Simulation summary

At the r2SCAN meta-GGA level, ZrFe2Si2 (space group I4/mmm) (no spin) shows a V/N of 13.6 Å3/atom.

At the r2SCAN meta-GGA level, Ba$_{2}$Rh$_{9}$B$_{6}$ (space group No. 191) shows a V/N of 14.3 Å3/atom.

At the DFT (PBE) level, Li2SiTeO6 (space group P-1) shows a V/N of 10.4 Å3/atom.

At the DFT-LDA level, Rb$_{3}$BaH$_{5}$ (space group No. 194) shows a V/N of 21.7 Å3/atom.

At the r2SCAN meta-GGA level, PrCo2In (space group Pmma) shows a V/N of 19.7 Å3/atom.

At the r2SCAN meta-GGA level, Ta$_{3}$S$_{2}$ (space group No. 39) shows a V/N of 18.3 Å3/atom. Measurements on it find a volume of 18.05 Å³/atom (diffraction).

According to r2SCAN meta-GGA, Na$_{3}$AgO$_{2}$ (space group No. 72) has a V/N of 14.4 Å3/atom. In experiments on Na3AgO2 (Ibam), the volume is 14.74 Å³/atom (diffraction).

At the r2SCAN meta-GGA level, ilmenite NaBiO3 (space group R-3) shows a V/N of 14.3 Å3/atom. In the lab, NaBiO3 (R-3) shows a volume of 14.31 Å³/atom (diffraction).